formula  symmetry  system  theory  remark  result  experiment
YAP (AlO3Y)  -  Ta substituting for Y (Ta_Y), 1 in every 8 substituted  optB88-vdW  -  computed largest spacing between adjacent energy levels near the Fermi level 4.072 eV; computed energy gap between occupied and unoccupied states 0.676 eV  -
Mg3Cd4S6Se  Cm  Ga substituting for Cd (site 1 of 4), 1 in 8  DFT (LDA)  -  computed largest spacing between adjacent energy levels near the Fermi level 1.397 eV; computed energy gap between occupied and unoccupied states 0.000 eV  -
NiO  #166  -  M08-HX  -  computed largest spacing between adjacent energy levels near the Fermi level 9.094 eV; computed energy gap between occupied and unoccupied states 9.094 eV; maximum local spin moment 1.706 Bohr magnetons  band gap = 4.0 eV (powder, O K-edge x-ray emission and absorption), ordered moment = 2 μB (rhombohedral, for Ni, neutron diffraction)
chalcopyrite ZnGeAs2  -  substitutional Br on the As site, 1/16 substitution  GW (G₀W₀@HSE06)  -  computed largest spacing between adjacent energy levels near the Fermi level 0.903 eV; computed energy gap between occupied and unoccupied states 0.903 eV  undoped ZnGeAs2 (I-42d): band gap = 1.15 eV
As7Ga2In5  #119  -  HSEsol  -  computed largest spacing between adjacent energy levels near the Fermi level 0.385 eV; computed energy gap between occupied and unoccupied states 0.385 eV  -
Mo2Se2Te4V  #156  As substituting for Se (As_Se) (site 1 of 2), 1 in every 8 substituted  PBE0  -  computed largest spacing between adjacent energy levels near the Fermi level 0.623 eV; computed energy gap between occupied and unoccupied states 0.623 eV; net spin magnetic moment per cell 3 Bohr magnetons; maximum local spin moment 1.295 Bohr magnetons  -
AgAuS  #11  -  rev-vdW-DF2  -  computed largest spacing between adjacent energy levels near the Fermi level 0.566 eV; computed energy gap between occupied and unoccupied states 0.566 eV  -
GaN8ScY6  #166  -  optPBE-vdW  -  computed largest spacing between adjacent energy levels near the Fermi level 0.405 eV; computed energy gap between occupied and unoccupied states 0.405 eV  -
Cu2Se3Te  #9  -  hybrid DFT (HSE06)  -  computed largest spacing between adjacent energy levels near the Fermi level 1.422 eV; computed energy gap between occupied and unoccupied states 1.422 eV  -
α-PbO2-type GeO2  Pbcn  V substituting for Ge, 1 in 8  GW (G₀W₀@r2SCAN)  doubtful  computed largest spacing between adjacent energy levels near the Fermi level 1.954 eV  undoped GeO2 (rutile, P42/mnm): band gap = 4.6 eV (single crystal, spectroscopic ellipsometry)
S2Sn  #166  Ti substituting for Sn (Ti_Sn) (site 1 of 2), 1 in every 12 substituted  hybrid DFT (HSE06)  -  computed largest spacing between adjacent energy levels near the Fermi level 1.387 eV; computed energy gap between occupied and unoccupied states 1.387 eV  undoped S2Sn (CdI2 type, berndtite, P-3m1): band gap = 2.2 eV
Cs2Mn3Se4  Ibam  -  hybrid DFT (HSE06)  not the ground state  computed largest spacing between adjacent energy levels near the Fermi level 2.378 eV; computed energy gap between occupied and unoccupied states 2.378 eV; maximum local spin moment 4.576 Bohr magnetons  -
HgSe2Te  #12  neutral Te vacancy (V_Te), 36 atoms per supercell  HSE06+D3(BJ)  -  computed largest spacing between adjacent energy levels near the Fermi level 0.974 eV; computed energy gap between occupied and unoccupied states 0.000 eV  -
CdMgSTe  #24  -  r2SCAN+D3(BJ)  -  computed largest spacing between adjacent energy levels near the Fermi level 1.749 eV; computed energy gap between occupied and unoccupied states 1.749 eV  -
ZnS  Cm  Si substituting for S (site 4 of 5), 1 in 20  DD-RSH-CAM  doubtful  computed largest spacing between adjacent energy levels near the Fermi level 1.464 eV; net spin magnetic moment per cell 0.500 Bohr magnetons; maximum local spin moment 0.119 Bohr magnetons  undoped ZnS (phase not stated): band gap = 3.66 eV (300 K, direct)
BiAlO3  P4mm  Sb substituting for Bi, 1 in 8  DFT (LDA)  -  computed largest spacing between adjacent energy levels near the Fermi level 1.511 eV; computed energy gap between occupied and unoccupied states 1.511 eV  -